Computed values

Compound  Symmetry  Case  lab value  Theory  Remark  Result
MgO  Fm-3m  -  band gap = 7.8 eV (magnesia)  r2SCAN meta-GGA  -  calculated energy gap 5.68 eV
RbZn4As3  P4/mmm, tetragonal  neutral Zn-on-As antisite (4-fold site), 32 atoms/cell  -  PBEsol+D3(BJ)  -  calculated occupied-unoccupied gap 0.000 eV
zinc-blende copper(I) chloride  F-43m, cubic  -  volume = 19.90 Å³/atom (diffraction)  DFT (PBEsol)  -  volume 18.7 Å³/atom
Ba2Ca2Hf3TiO12  P-4, tetragonal  -  -  DFT-LDA  doubtful  effective mass of electrons 0.86 m_e
HfNi3  P6_3/mmc, hexagonal  -  -  SevenNet-0 (machine-learned potential)  -  ΔEf -0.52 eV atom⁻¹
HfZrZn  -  (110) thin film, ≈9 Å thick, Zn → Mg substitution at the outermost Zn sites  -  RPBE  -  density of electronic states g(E) within roughly 0.2 eV on either side of the Fermi level 1.050 states/eV per atom
ZrTiSi4 (010)  Amm2, orthorhombic  t_film = 7.2 Å  -  DFT-LDA  -  vacuum work function 4.59 eV
bcc indium (111)  -  t_film = 6.6 Å  In (I4/mmm): mean surface energy = 0.63 J/m² (generally measured just below melting point)  DFT (PBE)  -  surface energy γ 0.34 J m-2
In3Al2GaP3As3 (010)  Cm, monoclinic  t_film = 6.1 Å  -  MS2  -  ionization potential 5.38 eV
HfNb5N6  P-6m2, hexagonal  -  -  MACE-MPA-0 (machine-learned potential)  -  elastic stiffness constant C44 181.5 GPa
rock-salt indium phosphide  -  -  InP (phase not stated): band gap = 1.35 eV (p-type layer)  rSCAN  -  calculated energy gap 0.00 eV
TiMoAl6  C2/m, monoclinic  neutral Mo-on-Al antisite (next to 8 Al, 2 Mo and 2 Ti), relative to the pure elements, supercell of 24 atoms  -  DFT (PBEsol)  -  E_form 1.38 eV
rock-salt rubidium fluoride (001)  Fm-3m, cubic  t_film = 8.6 Å  -  DFT (PBE)  -  CBM depth below vacuum 0.88 eV
W4SeS7  R3m  sheet, 2 layers  -  HSE06@PBE  doubtful  ionization potential 5.53 eV
Si3GeC2  Cm, monoclinic  -  -  DFT (PBE)  doubtful  density of electronic states g(E) within roughly 0.4 eV on either side of the Fermi level 0.155 states/eV per atom
HfTi3AuZn  Cm, monoclinic  -  -  PET-OMat-S (machine-learned potential)  -  compression modulus 116 GPa
TaNb3  Fm-3m, cubic  substitutional vanadium on the Ta site, 1 out of 8  -  SCAN  doubtful: it includes the strain energy of another functional's geometry  energy of substitution 0.23 eV
Ga2AlPAs2 (11-20)  P3m1, trigonal  t_film = 5.9 Å  -  HSE06@PBE  -  CBM depth below vacuum 4.74 eV
HfNb3N4  Imm2  -  -  revTPSS  -  density of electronic states g(E) within roughly 0.4 eV on either side of the Fermi level 0.307 states/eV per atom
B2 AlCo  -  -  band gap = 0 eV (metallic, no gap)  RPBE  -  calculated energy gap 0.00 eV
BiSbSe3  Cc, monoclinic  -  -  DFT (PBEsol)  -  shortest interatomic contact 2.643 angstrom
hexagonal tantalum disilicide  -  -  formation enthalpy = -28.5 kcal/mol (hexagonal, 298 K)  r2SCAN meta-GGA  doubtful: it includes the strain energy of another functional's geometry  ΔEf -0.45 eV atom⁻¹
CuInSe2 (copper indium diselenide)  R3m, rhombohedral  (11-20) face, t_film = 8.2 Å  CuInSe2 (I-42d): electron affinity = 4.58 eV  DFT (PBEsol)  -  CBM depth below vacuum 4.51 eV
GaAlAs2  P3m1  neutral As vacancy (next to 1 Al and 3 Ga), under +2.4% of biaxial strain in the (0001) plane, 32-atom cell  -  DFT (PBE)  -  mean radial displacement of the defect's first coordination shell (positive outward) -0.117 angstrom; displacement d_max of the most displaced host atom 0.444 angstrom